DFT results

* AuCuPb4Sn4 (space group C2): MACE-MPA-0 (machine-learned potential) V/N 27 Å³/atom
* WSeTe (space group Pm): PBE+D3(BJ) calculated density 9.426 g/cm^3, mean nearest-neighbour distance 2.636 angstrom, a-axis length 6.095 angstrom, b-axis lattice constant 3.369 angstrom, lattice parameter c 13.46 angstrom, angle β between the conventional lattice vectors a and c 95.23 degrees
* Zn$_{3}$BN$_{3}$ (space group P4/mmm): rVV10 formation energy per atom 0.0 eV per atom
* LiFeAsO4 (space group Pnma), on the lattice of LiFePO4: rev-vdW-DF2 net spin moment 0.6 Bohr magnetons per atom
* fluorite-type PtSn2 (space group Fm-3m), -0.8% biaxial strain in the (001) plane: r2SCAN D(E) averaged from about 0.2 eV below to about 0.2 eV above E$_{F}$ 0.300 states/eV per atom, average v$_{F}$ 9.623 10⁵ m/s
* Ga2AlSbAs2 (space group Cm), -1% biaxial strain in the (001) plane: LDA V/N 24 Å³/atom
* Ta$_{2}$Si$_{3}$C$_{3}$Sn$_{2}$ (space group R3m): LDA (remark: doubtful: it includes the strain energy of another functional's geometry) formation energy per atom 0.5 eV per atom
* ordered Hg$_{0.5}$Zn$_{0.5}$S$_{0.5}$Te$_{0.5}$ (space group R3m), under 8 GPa pressure: LDA (remark: doubtful: the gap is so narrow that the bands may be crossed or inverted) calculated smallest valence-to-conduction band gap at the same k-point 0.028 eV
* Si$_{2}$CN$_{4}$ (space group Aea2), (001) biaxial strain, ε = +1.2%: MACE-MPA-0+D3(BJ) (machine-learned potential) energy relative to the unstrained structure 4.976 meV/atom, half-trace of the in-plane stress tensor (compression negative) 4.901 GPa
* nickeline (nickel monoarsenide): PBE (remark: without LO-TO splitting) top zone-centre optical mode 277 cm-1
* strontium acetylide-II, -2% [001] uniaxial strain: LDA electron band mass 0.48 m₀
* NaCl-type calcium monoselenide: revPBE+D3(BJ) V/N 25 Å³/atom
* Cu3Au-type PdCu$_{3}$, (001) biaxial strain, ε = -1%: MEAM (force field) energy relative to the unstrained structure 1.061 meV/atom, half-trace of the in-plane stress tensor (compression negative) -1.442 GPa
* indium trifluoride (space group Pm-3m): LDA V/N 17 Å³/atom [experimental value: InF3 (R-3c): volume 15.19 Å³/atom (diffraction)]
* Al2TeSe (space group R3m): LDA (remark: without LO-TO splitting) top zone-centre optical mode 446 cm-1
* indium(II) sulfide, 2D form, at the lattice parameters of InSe: r2SCAN conduction band minimum below the vacuum level 3.7 eV
* OsAgS$_{3}$ (space group R3c), (0001) biaxial strain, ε = +2%: SevenNet-l3i5 (machine-learned potential) half-trace of the in-plane stress tensor (compression negative) 3.239 GPa
* Ga5AlP6 (space group C222), -1.2% biaxial strain in the (001) plane: r2SCAN V/N 20 Å³/atom
* ordered In$_{0.75}$Ga$_{0.25}$Se$_{0.5}$S$_{0.5}$ (space group P3m1): PBE+D3(BJ) a-axis length 3.885 angstrom, lattice parameter c 16.31 angstrom, calculated density 4.957 g/cm^3, mean nearest-neighbour distance 2.552 angstrom, shortest S–neighbor distance in the first coordination shell 2.534 angstrom, maximum first-shell bond length around sulfur 2.537 angstrom
* Ta2Ru2IrCo3 (space group C2/m): PBEsol ⟨d$_{NN}$⟩ (Ir site, 12-fold coordination) 2.651 angstrom
* YSc$_{2}$N$_{3}$ (space group Cmcm), -2.25% [010] uniaxial strain: HSE06 calculated smallest valence-to-conduction band gap at the same k-point 1.539 eV
* lithium metatantalate (space group Pnma): r2SCAN (remark: doubtful) hole effective mass m$_{h}$* harmonically averaged over directions 2.749 m₀
* tetragonal zirconium(IV) oxide, (110) biaxial strain, ε = +1%: r2SCAN calculated VBM–CBM gap 4.7 eV [experimental value: unstrained ZrO2 (tetragonal, P42/nmc): band gap 5.8 eV]
* GeSiN$_{2}$O (space group P2$_{1}$), (001) biaxial strain, ε = +2.4%: HSE06@PBE calculated smallest valence-to-conduction band gap at the same k-point 5.015 eV
* Ga$_{2}$AlBN$_{4}$ (space group Pm), at the lattice parameters of In$_{2}$AlBN$_{4}$: PBEsol electron band mass 0.22 m₀
* ordered Si$_{0.25}$Ge$_{0.75}$O$_{2}$ (space group Immm), under 4.5 GPa pressure: PBEsol electron band mass 0.30 m₀
* dibismuth triselenide, 2D form: PBE calculated smallest valence-to-conduction band gap at the same k-point 1.270 eV
* Rb$_{2}$PbCdCl$_{6}$ (space group P4/mmm): PBEsol softest optical mode frequency at q = 0 (negative if unstable) -51.82 cm-1
* BAl5N5P (space group P3m1): LDA (remark: doubtful) electron band mass 0.66 m₀
* ordered Zr$_{0.5}$Ti$_{0.5}$N (space group R-3m): r2SCAN+rVV10 D(E) averaged from about 0.2 eV below to about 0.2 eV above E$_{F}$ 0.379 states/eV per atom, average v$_{F}$ 6.960 10⁵ m/s
* Y$_{3}$Sc$_{2}$BN$_{6}$ (space group P2/m): r2SCAN calculated VBM–CBM gap 0.7 eV
* SnGe2SiO8 (space group P2/m): MACE-MPA-0 (machine-learned potential) V/N 10 Å³/atom